Calculated properties

r2SCAN+rVV10 predicts that SbBr2F in Cm (remark: without LO-TO splitting) has a maximum zone-center phonon frequency (no LO-TO splitting) of 386 cm-1.
HSE predicts that Ac₂MgHfO₆ in P2₁/c (remark: without LO-TO splitting) has a maximum zone-center phonon frequency (no LO-TO splitting) of 782 cm-1.
r2SCAN+rVV10 predicts that CaPd2I6 in C2/m (remark: without LO-TO splitting) has a maximum zone-center phonon frequency (no LO-TO splitting) of 208 cm-1.
r²SCAN predicts that LiBa₂TcO₆ in Fm3̄m (remark: without LO-TO splitting) has a maximum zone-center phonon frequency (no LO-TO splitting) of 763 cm-1.
HSE predicts that tungsten(VI) oxide (WO₃) in Cc (remark: without LO-TO splitting) has a maximum zone-center phonon frequency (no LO-TO splitting) of 1032 cm-1.
HSE gives tantalum dioxyfluoride (TaO₂F) in Pmma (remark: without LO-TO splitting) a maximum zone-center phonon frequency (no LO-TO splitting) of 988 cm-1.
r2SCAN+rVV10 gives Hf₃Cl₁₀ in C2/m (remark: without LO-TO splitting) a maximum zone-center phonon frequency (no LO-TO splitting) of 360 cm-1.
r2SCAN+rVV10 predicts that ordered AgIn₀.₅Al₀.₅Te₂ in I4̄ (remark: without LO-TO splitting) has a maximum zone-center phonon frequency (no LO-TO splitting) of 304 cm-1.
r²SCAN gives rubidium lutetium double phosphate (Rb₃Lu(PO₄)₂) in P3̄ (remark: without LO-TO splitting) a maximum zone-center phonon frequency (no LO-TO splitting) of 1134 cm-1.
r2SCAN+rVV10 predicts that CuGaGe₂P₄ in I4̄ (remark: without LO-TO splitting) has a maximum zone-center phonon frequency (no LO-TO splitting) of 399 cm-1.
r²SCAN gives BaSi2O5 in Pnma (remark: without LO-TO splitting) a maximum zone-center phonon frequency (no LO-TO splitting) of 1174 cm-1.
r2SCAN+D4 gives Sc₃SbO₆ in P3̄ (remark: without LO-TO splitting) a maximum zone-center phonon frequency (no LO-TO splitting) of 759 cm-1.
HSE predicts that monocelsian (barium aluminosilicate) (remark: without LO-TO splitting) has a maximum zone-center phonon frequency (no LO-TO splitting) of 1106 cm-1.
r²SCAN predicts that BaNdO(BO₃) in R32 (remark: without LO-TO splitting) has a maximum zone-center phonon frequency (no LO-TO splitting) of 1327 cm-1.
r2SCAN+rVV10 predicts that Ba₂CaBr₆ in P6̄2m (remark: without LO-TO splitting) has a maximum zone-center phonon frequency (no LO-TO splitting) of 154 cm-1.
r²SCAN gives stannous tungstate (SnWO₄) in I4₁/a (remark: without LO-TO splitting) a maximum zone-center phonon frequency (no LO-TO splitting) of 900 cm-1. Measurements on SnWO4 (Pnna) find a highest zone-centre phonon of 778 cm⁻¹ (powder, micro-Raman spectroscopy).
HSE predicts that TlAsF₄ in P2₁/m (remark: without LO-TO splitting) has a maximum zone-center phonon frequency (no LO-TO splitting) of 640 cm-1.
r2SCAN+rVV10 gives Pd₂TiTe₂ in I4̄2d (remark: without LO-TO splitting) a maximum zone-center phonon frequency (no LO-TO splitting) of 247 cm-1.
GGA-PBEsol gives RbLiTiO3 in Cmcm (remark: without LO-TO splitting) a maximum zone-center phonon frequency (no LO-TO splitting) of 800 cm-1.
HSE gives sodium strontium orthoborate (NaSrBO₃) in Pnma (remark: without LO-TO splitting) a maximum zone-center phonon frequency (no LO-TO splitting) of 1348 cm-1.
r²SCAN predicts that ordered Ga₀.₅Al₁.₅O₃ in Pna2₁ (remark: without LO-TO splitting) has a maximum zone-center phonon frequency (no LO-TO splitting) of 892 cm-1.
r2SCAN+rVV10 predicts that RbAuP in P41212 (remark: without LO-TO splitting) has a maximum zone-center phonon frequency (no LO-TO splitting) of 376 cm-1.
r2SCAN+D4 predicts that LiCd2Cl5 in P3m1 (remark: without LO-TO splitting) has a maximum zone-center phonon frequency (no LO-TO splitting) of 461 cm-1.
HSE predicts that NaTa(BO₃)₂ in R3̄ (remark: without LO-TO splitting) has a maximum zone-center phonon frequency (no LO-TO splitting) of 1257 cm-1.
r2SCAN+rVV10 predicts that LaTe₂O₅Cl in Amm2 (remark: without LO-TO splitting) has a maximum zone-center phonon frequency (no LO-TO splitting) of 690 cm-1.
r2SCAN+rVV10 predicts that KNaSe₃ in Cmc2₁ (remark: without LO-TO splitting) has a maximum zone-center phonon frequency (no LO-TO splitting) of 255 cm-1.
r²SCAN predicts that Tm₃ScTe₆ in C2/m (remark: without LO-TO splitting) has a maximum zone-center phonon frequency (no LO-TO splitting) of 210 cm-1.
HSE predicts that Bi₂TaSbO₈ in P1̄ (remark: without LO-TO splitting) has a maximum zone-center phonon frequency (no LO-TO splitting) of 870 cm-1.
r2SCAN+rVV10 gives Y2ZnSe4 in Fd-3m (remark: without LO-TO splitting) a maximum zone-center phonon frequency (no LO-TO splitting) of 244 cm-1.
r2SCAN+rVV10 gives KSnAs in P6₃mc (remark: without LO-TO splitting) a maximum zone-center phonon frequency (no LO-TO splitting) of 223 cm-1.
r2SCAN+rVV10 gives Cd₂At₂IO₉(IO₃) in P2₁ (remark: without LO-TO splitting) a maximum zone-center phonon frequency (no LO-TO splitting) of 785 cm-1.
r2SCAN+rVV10 gives Na2HfO3 in C2/m (remark: without LO-TO splitting) a maximum zone-center phonon frequency (no LO-TO splitting) of 642 cm-1.